At the PET-MAD-S 1.6 (machine-learned potential) level, NiAl2 (C2/m) (+1.5% biaxial strain in the (100) plane) shows a strain energy per atom of 4.429 meV per atom and an avg. in-plane stress (+ = tension) of 3.385 GPa.
According to r2SCAN, Ga3Al2P4As (No. 160) has a formation energy of -0.59 eV/atom.
At the r2SCAN level, the Ba-Li-Ag-Al compound Ba2LiAg3Al4 (No. 115) (at the lattice parameters of Ba2LiAg3Sn4) shows a reflectivity at 589 nm of 63.43 %, an index of refraction at 589 nm of 1.642, an extinction coefficient at 589 nm of 3.314, an index of refraction at 193 nm of 0.677 and an extinction coefficient at 193 nm of 1.501.
According to HSE06, barium osmium fluoride (BaOsF6) (No. 166) (pressure: 5 GPa) has a ΔV/V_0 of -7.528 %.
At the r2SCAN level, potassium zinc cadmium hydride (K6ZnCdH10) (No. 121) shows a reciprocal of the direction-averaged inverse hole effective mass of 2.179 m0.
At the HSE06 level, cesium copper fluoride (CsCuF3) (No. 127) shows a highest spin magnetic moment among all atomic sites of 0.824 μ_B.
According to PET-MAD-S 1.6 (machine-learned potential), Zr2Sn (P4/nmm) has a G_VRH of 37.44 GPa, an aggregate Young's modulus Y (VRH) of 99.40 GPa, an elastic tensor component C11 of 111.2 GPa, an elastic tensor component C12 of 86.39 GPa, an elastic tensor component C13 of 72.95 GPa and an elastic tensor component C33 of 192.9 GPa.
According to rSCAN, zirconium molybdenum carbide (Zr2MoC2) (No. 187) has an electronic density of states near the Fermi level (within about 0.2 eV) of 0.361 states/eV per atom.
According to r2SCAN, Ba4ZrTaRu2O12 (No. 166) ((0001) biaxial strain, ε = -0.5%) has a mean atomic volume of 14.2 Å3/atom.
At the PET-MAD-S 1.6 (machine-learned potential) level, rubidium barium cadmium sulfide (Rb2BaCd2S4) (No. 12) shows a G_VRH of 9.34 GPa, an aggregate Young's modulus Y (VRH) of 23.65 GPa, a Poisson's ratio from the Hill-averaged bulk and shear moduli of 0.265, a polycrystalline P-wave velocity of 2.733 km/s, a transverse acoustic velocity v_T in polycrystalline form of 1.544 km/s and a Debye characteristic temperature from elastic data of 162.5 K.
At the LDA level, Cr2MoSe4Te2 (No. 156) (pressure: 4.5 GPa) (remark: not the ground state; doubtful) shows a calculated VBM–CBM gap of 0.00 eV.
At the r²SCAN+rVV10 level, cesium nickel rhodium sulfide (Cs2NiRhS4) (No. 13) (uniaxial strain ∥ [010]: -2%) shows an electronic density of states near the Fermi level (within about 0.4 eV) of 0.291 states/eV per atom, a spin polarization around the Fermi energy of 92.79 % and a highest spin magnetic moment among all atomic sites of 0.958 μ_B.
Experimentally, ErAuCu4 (F-43m) has a = 7.079 Å (AuBe5 type, 298 K, annealed at 500 C, value read from a graph, X-ray powder diffraction). At the PBEsol level, the Er-Au-Cu compound ErAuCu4 (No. 216) shows a unit-cell parameter a of 7.004 Å, a D_calc of 11.95 g/cm³ and an average nearest-neighbor distance of 2.609 Å.
According to mBEEF, yttrium gallium aluminum nitride (Y4GaAlN6) (No. 12) (remark: doubtful: it includes the strain energy of another functional's geometry) has a formation energy of -1.33 eV/atom.
At the r²SCAN-L level, Nb3Cr2Mo4 (P-3m1) (on the lattice of Nb3W2Mo4) (remark: doubtful) shows an electronic density of states near the Fermi level (within about 0.2 eV) of 0.703 states/eV per atom.
According to PET-MAD-S 1.6 (machine-learned potential), BaSrAgSb (F-43m) has a lowest q = 0 optical phonon frequency ν_opt (minus sign if imaginary) of 65.16 cm^-1.
At the MEAM (force field) level, the Fe-Ni compound Fe3Ni (No. 10) (uniaxial strain ∥ [100]: -1%) shows a mean atomic volume of 11.6 Å3/atom.
At the PET-OMAD-S (machine-learned potential) level, Cu6ZnGa (P-6m2) shows a lowest q = 0 optical phonon frequency ν_opt (minus sign if imaginary) of 104.4 cm^-1.
At the SCAN+rVV10 level, wakefieldite (yttrium orthovanadate) ((100) biaxial strain, ε = +1%) shows a CBM effective mass of 1.16 m0.
According to PET-OMat-S (machine-learned potential), the Mn-Co-Pt-Ni compound Mn3CoPtNi5 (No. 6) has a mean atomic volume of 12.2 Å3/atom.
According to MACE-MPA-0 (machine-learned potential), the La-Au-Ga-Al compound LaAuGa2Al4 (No. 123) (remark: without LO-TO splitting) has a highest phonon wavenumber at q = 0 (without LO–TO splitting) of 300 cm^-1.
At the AM05 level, Ti3Nb3CN5 (No. 156) shows an electronic density of states near the Fermi level (within about 0.4 eV) of 0.448 states/eV per atom.
According to HSE06, Ge3Si4 (No. 12) (at the lattice parameters of Pt3Si4) has an electronic density of states near the Fermi level (within about 0.2 eV) of 0.324 states/eV per atom.
At the HISS level, Mn6Te5S (No. 146) (uniaxial strain ∥ [11-20]: +0.8%) shows a mean atomic volume of 24.2 Å3/atom.
Experiment gives unstrained Ag15P4S16Cl3 (I-43d) a volume of 21.49 Å³/atom (diffraction). At the PET-OMAD-S (machine-learned potential) level, Ag15P4S16Cl3 (No. 220) ((110) biaxial strain, ε = +1.5%) (remark: doubtful: the cells may differ in a second way, such as a distortion that only some of them made, so their differences needn't come from the stated change) shows a mean atomic volume of 20.8 Å3/atom.
At the GLLB-SC level, Mg3Cd3S4Se2 (P3m1) (+3% biaxial strain in the (0001) plane) shows a CBM effective mass of 0.22 m0.
At the PBEsol level, the Mo-Co compound MoCo (No. 62) shows a D_calc of 10.24 g/cm³, an average nearest-neighbor distance of 2.479 Å, a unit-cell parameter a of 4.630 Å, a lattice parameter b of 4.180 Å, a lattice parameter c of 5.193 Å and an avg. NN distance at the Mo site (11 neighbors) of 2.608 Å.
At the r2SCAN level, cadmium indate (No. 111) shows an elastic tensor component C33 of 85.09 GPa, an elastic tensor component C44 of 29.23 GPa and a Poisson's ratio from the Hill-averaged bulk and shear moduli of 0.382.
In experiments on C8H16N2O8S2 (P-1), a = 5.254, b = 6.59, c = 10.342 Å (single crystal, 125 K, single-crystal X-ray diffraction, on the paper's own axes). According to HSE06+D3, C8H16N2O8S2 (No. 2) has a unit-cell parameter a of 5.253 Å, a lattice parameter b of 6.540 Å, a lattice parameter c of 10.40 Å, a D_calc of 1.693 g/cm³, an average nearest-neighbor distance of 1.142 Å and a shortest H nearest-neighbour distance of 1.024 Å.
Measurements on UAsTe (I4/mmm) find a saturation moment per atom of 0.43 μB (magnetization). At the PBEsol+SOC level, UAsTe (No. 139) (remark: doubtful) shows a magnetization M of 0.47 Bohr magnetons per atom.
According to HSE06+D3(BJ), NbOBrI2 (C2/m) (-1% biaxial strain in the (010) plane) has a calculated smallest direct gap of 1.479 eV.
At the HSE06 level, K2MgCl2I2 (I4/mmm) (at 1.5 GPa) shows a calculated smallest direct gap of 4.879 eV, a G_VRH of 11.60 GPa, an aggregate Young's modulus Y (VRH) of 30.29 GPa, an elastic tensor component C11 of 49.24 GPa, an elastic tensor component C12 of 20.57 GPa and an elastic tensor component C13 of 13.27 GPa.